cubic ReO3, -2.25% uniaxial deformation along [110], cell otherwise fixed
functional: DFT-PBE
calculated bandgap: 0.0 eV
observed: unstrained ReO3 (Pm-3m): band gap 0 eV (metallic, no gap)

KO3Br [R3m], +3.6% biaxial strain in the (0001) plane, other dimensions held
functional: vdW-DF-cx
total energy per atom referenced to zero strain: 7.703 meV atom⁻¹
avg. in-plane stress (+ = tension): 1.891 GPa

alpha-NiS [P6_3/mmc], at p = 15 GPa
functional: DFT-PBE
mean atomic volume: 12 Å³/atom
observed: NiS (P63/mmc) at ambient pressure: volume 13.71 Å³/atom (300 K, diffraction)

ZnSe (zinc selenide), (110)-plane biaxial strain: +2%
functional: WC
total energy per atom referenced to zero strain: 6.072 meV atom⁻¹
avg. in-plane stress (+ = tension): 2.369 GPa